First-principles data

AgBiO2 (R-3m)
functional: PBE+D3(BJ)
remark: without LO-TO splitting
highest phonon wavenumber at q = 0 (without LO–TO splitting): 539 cm^-1

In₂CdS₄ (Ama2)
functional: PBEsol
formation enthalpy: -0.59 eV per atom

In₃Ga₂ScN₆ (C2/m), [001] axis strained uniaxially by +3%
functional: LDA
conduction-band effective mass: 0.13 m0

TaMoSe4 (P-3m1), +1.5% biaxial strain in the (0001) plane, other dimensions held
functional: PBE+D3(BJ)
elastic strain energy: 5.739 meV per atom
mean in-plane stress σ∥ (positive = tensile): 3.071 GPa

MnNaRbO₂ (Cccm)
functional: PBE+U
formation enthalpy: -1.67 eV per atom

α-SnSe (Pnma)
functional: LDA
K0: 38 GPa
measured: bulk modulus = 31.1 GPa (alpha-SnSe, GeS type, orthorhombic Pnma, synchrotron powder XRD in DAC)

1T-NiTe₂, -0.75% (101̄0) biaxial strain
functional: LDA
remark: without LO-TO splitting
highest phonon wavenumber at q = 0 (without LO–TO splitting): 229 cm^-1

AlGa₂In₃Sb₆ (Cm), -1.5% (001) biaxial strain
functional: MACE-MPA-0+D3(BJ) (machine-learned potential)
elastic strain energy: 4.515 meV per atom
mean in-plane stress σ∥ (positive = tensile): -1.547 GPa